Calculated properties

CaFe2TiO6 (R3) by DFT-HSE06 => total magnetic moment per atom 0.00 μ_B/atom
La2MnNiO6 (Fm-3m) by r2SCAN+rVV10 => total magnetic moment per atom 0.50 μ_B/atom [observed: La2MnNiO6 (B-site ordered monoclinic double perovskite, P21/c): saturation moment per atom 0.425 μB (ceramic, 10 K, SQUID-VSM magnetometry)]
Mn2NiCuSb2 (R3m) by DFT-PBEsol => total magnetic moment per atom 1.43 μ_B/atom
Pd₃Co (P6₃/mmc, #194) by DFT-r2SCAN => total magnetic moment per atom 0.78 μ_B/atom [observed: Pd3Co (phase not stated): saturation moment per atom 0.84 μB]
AlSnCoRu (P4mm, #99) by TPSS => total magnetic moment per atom 0.11 μ_B/atom
Mn₂PCl (P3m1, #156), spins alternating (0001) planes by DFT-PBEsol (remark: doubtful) => total magnetic moment per atom 0.49 μ_B/atom
Ga₃V (Pm3̄n, #223) by r2SCAN+rVV10 (remark: not the ground state) => total magnetic moment per atom 0.73 μ_B/atom
SnFeGe (Ima2), spins ferromagnetic by DFT-PBE => total magnetic moment per atom 0.47 μ_B/atom